DFT results

* Na2Li2SnO4 [C2/m], +3% uniaxial strain along [100]: r²SCAN cell parameter a 11.27 Å, b 3.176 Å, cell parameter along the c axis 7.711 Å, mass density 3.720 g/cc, mean NN distance 2.041 Å, distance from tin to the closest atom in its first coordination shell 2.044 Å
* B<sub>3</sub>AlAsSb<sub>3</sub> [R3m, rhombohedral]: GGA-PBEsol electronic density of states near the Fermi level (within about 0.2 eV) 0.201 states/eV per atom
* GaAl3N3As [P3m1], -1.6% biaxial strain in the (0001) plane: r²SCAN electronic density of states near the Fermi level (within about 0.2 eV) 0.145 states/eV per atom, avg. in-plane stress (+ = tension) -4.129 GPa
* TiAl [Fd-3m]: HSE12 computed E<sub>g</sub> 0.00 eV [experimental value: TiAl (phase not stated): band gap 0 eV (metallic, no gap)]
* GdScO3 [Pnma], -3% uniaxial strain along [001], other dimensions held: MACE-MPA-0 (machine-learned potential) (remark: without LO-TO splitting) highest optical phonon frequency at Γ 656 cm^-1 [experimental value: unstrained GdScO3 (Pnma): highest zone-centre phonon 669 cm⁻¹ (single crystal, polarized Raman scattering at room temperature)]
* MgCdSSe [P3m1]: AM05 directionally averaged hole effective mass (harmonic mean) 0.451 m_e
* Ag<sub>3</sub>In<sub>2</sub>GaO<sub>6</sub> [C2/m, monoclinic]: SevenNet-l3i5 (machine-learned potential) formation energy per atom -1.10 eV/atom
* Ti<sub>4</sub>GaSn [P-6m2, hexagonal]: HSE computed E<sub>g</sub> 0.00 eV
* YRhTe [F-43m, cubic]: LDA directionally averaged hole effective mass (harmonic mean) 0.165 m_e, VRH shear modulus G 52.32 GPa, polycrystalline Young's modulus (Hill) 136.8 GPa, elastic stiffness constant C<sub>11</sub> 193.7 GPa, elastic stiffness constant C<sub>12</sub> 80.23 GPa
* rocksalt NaBr [Fm-3m, cubic], -2% strain applied along the [110] axis: HSE06@PBE computed E<sub>g</sub> 5.28 eV [experimental value: unstrained NaBr (Fm-3m): band gap 7.1 eV]
* Pd<sub>3</sub>Ga<sub>2</sub>B [Pmm2, orthorhombic]: PET-OMat-S (machine-learned potential) lowest Γ-point phonon frequency excluding acoustic modes (imaginary reported as negative) 53.23 cm^-1
* InAl<sub>3</sub>P<sub>2</sub>As<sub>2</sub> [Cm, monoclinic]: HSE (remark: doubtful: it includes the strain energy of another functional's geometry) formation energy per atom -0.59 eV/atom
* Rb2KI3 [P-3m1]: HLE16 electron effective mass m* 0.45 m_e
* Zr<sub>2</sub>Ta<sub>2</sub>SiGe [Imma, orthorhombic], +2% (001) biaxial strain: HSE computed E<sub>g</sub> 0.00 eV
* La<sub>2</sub>CoRh<sub>2</sub>Ni [C2/m, monoclinic]: r2SCAN+SOC electronic density of states near the Fermi level (within about 0.2 eV) 0.723 states/eV per atom
* rock-salt CaO [Fm-3m], -3% uniaxial strain along [110]: r²SCAN volume 13.7 Å³ per atom [experimental value: unstrained CaO (Fm-3m): volume 13.94 Å³/atom (298 K, diffraction)]